Calculated properties

Crystal & Symmetry & Case & measured & Functional & Remark & Result \\
\hline
Ti$_{4}$InO$_{2}$S & P-6m2 & with the lattice vectors of Ti$_{4}$InN$_{2}$S & - & r²SCAN & - & density of states N(E) averaged over approximately E$_{F}$ ± 0.2 eV 0.669 states/eV per atom \\
delafossite copper(I) aluminate & R-3m & +1% biaxial strain parallel to (10-10) & - & PBEsol+DMFT & - & maximum dynamically screened moment of a d shell in the paramagnetic state 0.000 Bohr magnetons; largest equal-time local magnetic moment of any d shell 0.359 Bohr magnetons \\
ScInSe$_{2}$ & P6$_{3}$/mmc & +2% biaxial strain parallel to (0001) & - & r²SCAN & - & volume 26.1 A^3/atom \\
dimagnesium silicate (Mg$_{2}$SiO$_{4}$) & I-42d & under an applied pressure of 3 GPa & Mg2SiO4 (forsterite, Pnma) at ambient pressure: optical gap = 7.5 eV (single crystal, onset of absorption, possibly excitonic, band gap may be higher, optical transmission) & DD-r2SCANH & - & calculated energy band gap 9.10 eV \\
MgZr$_{2}$Rh & P4mm & uniaxial strain ∥ [110]: +1.5% & - & HSE & - & lowest q = 0 optical phonon frequency ν$_{opt}$ (minus sign if imaginary) 124.0 cm-1 \\
SrPbHf2S4O2 & Imm2 & - & - & GGA-PBEsol & doubtful & effective mass of electrons 0.34 m_0 \\
TiP-type zirconium monoarsenide & P6$_{3}$/mmc & under an applied pressure of 2.5 GPa & ZrAs (P63/mmc) at ambient pressure: resistivity = 393 μΩ cm (powder, 300 K, four-lead) & GGA-PBEsol & - & intrinsic resistivity at 300 K 29.0 uOhm cm \\
VCuAl$_{2}$ & P4/mmm & - & - & PET-MAD-S 1.6 (machine-learned potential) & without LO-TO splitting & highest optical phonon frequency at Γ 394 cm-1 \\
AgLiCdO$_{2}$ & P3m1 & - & - & r2SCAN+D4 & doubtful: it includes the strain energy of another functional's geometry & E$_{f}$ -1.00 eV per atom \\
InGa$_{3}$P$_{2}$Sb$_{2}$ & R3m & - & - & GGA-PBEsol & - & K$_{0}$ 59 GPa \\
Ti2Ni2GeSi & R3m & - & - & HSE12s & - & calculated energy band gap 0.64 eV \\
AlVW & P3m1 & - & - & GGA-PBEsol & - & volume 14.5 A^3/atom \\
SrCdF$_{4}$ & I4$_{1}$/a & with the lattice vectors of SrZnF$_{4}$ & - & GGA-PBEsol & - & lowest q = 0 optical phonon frequency ν$_{opt}$ (minus sign if imaginary) 57.65 cm-1; average ε$_{∞}$ 2.561; zero-frequency electronic refractive index (directional average) 1.600; optical anisotropy Δn (n$_{e}$ − n$_{o}$) 0.026 \\
Cd2Hg2ZnS5 & Cm & - & - & LDA & - & E$_{f}$ -0.60 eV per atom \\
ZnCd$_{3}$Hg$_{2}$Se$_{4}$Te$_{2}$ & Cm & - & - & HSE & - & harmonic average of the effective mass of holes over crystal directions 0.139 m_0; energy of mixing ΔE$_{mix}$ (reference states: Cd$_{2}$HgSe$_{2}$Te and Zn$_{2}$HgSe$_{2}$Te, both in space group P3m1) 6.634 meV atom⁻¹ \\
ilmenite-type zinc metasilicate & R-3 & uniaxial ε_[1-100] = -2.25%, ε$_{⊥}$ = 0 & - & GGA-PBEsol & - & calculated energy band gap 4.10 eV \\